Simulation summary

formula & space group & case & experiment & functional & result \\
\hline
ScCrC2 & P63/mmc & N atom occupying a C lattice site, 1 of 16 replaced & - & PBEsol & ΔE_sub -0.50 eV \\
Sn2SiGe3 & P3m1 & Ga atom occupying a Sn lattice site (next to 3 Ge and 1 Si), 1 of 8 replaced & - & r2SCAN & cell parameter a 4.160 Å; unit-cell edge length c 10.27 Å; mean dopant–neighbour distance over the 4 closest atoms 2.441 Å; volume change per atom -2.183 % \\
In2Al2P3As & Pm & - & - & PBEsol & average nearest-neighbor distance around In (CN = 4) 2.531 Å \\
CaPd2Ge2(1 0 0) surface & I4/mmm & 8.5 Å thick film & - & r2SCAN & average nearest-neighbour interatomic distance 2.584 Å; slab thickness d between the centres of the outermost atoms 6.826 Å; smallest interatomic separation 2.446 Å \\
chalcopyrite NaPN2(1 1 0) surface & - & 7.0 Å thick film & - & HSE06+D3(BJ)-ATM & E_vac − E_VBM 6.08 eV \\
AgAl5(0 0 1) surface & P2/m & 6.9 Å thick film & - & r2SCAN & work function 4.10 eV \\
Hf2N2O(1 0 1) surface & I4/mmm & 3.7 Å thick film & - & PBEsol & γ_surf 1.08 J/m2 \\
Pt2Si3 & P63/mmc & neutral Si antisite on the Pt site, 30-atom simulation cell & - & PBE & average outward movement of the atoms coordinating the defect site 0.047 Å; maximum atomic displacement in the host lattice 0.338 Å \\
NdLaTe6 & Amm2 & - & - & PBE+D3(BJ) & net spin moment 0.38 Bohr magnetons per atom \\
HfTiO4 & Pmn21 & N atom occupying an O lattice site (site 1 of 4), 1 of 16 replaced & - & PBE & total magnetic moment per cell 1 μ_B; highest spin magnetic moment among all atomic sites 0.814 μ_B \\
NaLiGe2Ta2O10 & C2 & - & - & r2SCAN & directionally averaged hole effective mass (harmonic mean) 4.517 m₀ \\
BaAg2GeSe4 & I222 & - & - & MACE-MPA-0 (machine-learned potential) & heat of formation -0.73 eV atom⁻¹ \\
CdHg7Zn2Te10 & P1 & - & - & PBEsol & ρ_calc 7.326 g/cm3; average nearest-neighbour interatomic distance 2.745 Å; cell parameter a 7.868 Å; length of lattice vector b 9.064 Å; unit-cell edge length c 10.18 Å; average nearest-neighbor distance around Cd (CN = 4) 2.809 Å \\
Ga4Te2SeS & P3m1 & Si atom occupying a Ga lattice site (site 3 of 8), 4.17% Si-doped & - & PBE+D3(BJ) & cell parameter a 3.891 Å; unit-cell edge length c 32.02 Å; mean dopant–neighbour distance over the 4 closest atoms 2.542 Å; volume change per atom -0.601 % \\
ZrTiSi2 & - & (100)-oriented slab, approximately 8 Å thick, indexed in the ordered unit cell, with Hf on the outermost Ti sites & - & PBE & theoretical bandgap energy 0.00 eV \\
wurtzite BP(10-10) surface & - & 11.0 Å thick film & BP (F-43m): smallest direct gap 4.25 eV (film, photo- and electroreflectance) & HSE06@PBE & theoretical direct gap Eg,dir 2.285 eV \\
Ta3AlC2 MAX phase & - & Fe atom occupying an Al lattice site, 25% Fe-doped & - & PBE & density of states N(E) averaged over approximately EF ± 0.4 eV 0.315 states/eV per atom; spin polarization around the Fermi energy 1.16 %; total magnetic moment per cell 1.677 μ_B; highest spin magnetic moment among all atomic sites 1.702 μ_B \\
ZnSnBr6 & R3 & freestanding sheet, 1L & - & PBE+D3 & electron affinity (EA) 5.45 eV \\
Bi4SSe3Te2 & C2/m & sheet, 2 layers & - & optB86b-vdW & electron affinity (EA) 5.00 eV \\
Pb2ZrTiO6 & P4mm & - & - & r2SCAN & theoretical bandgap energy 2.80 eV \\
WNbGeSi3 & Pm & - & - & PBEsol & theoretical bandgap energy 0.00 eV \\
CsRbPdCl6 & F-43m & - & - & MACE-MPA-0 (machine-learned potential) & θD^el 137.8 K \\
zinc-blende GaBi & F-43m & - & - & PBE & density of states N(E) averaged over approximately EF ± 0.4 eV 0.149 states/eV per atom \\
Cd2V2O7(1 1 0) surface & C2/m & 5.5 Å thick film & - & PBE & E_vac − E_VBM 7.25 eV \\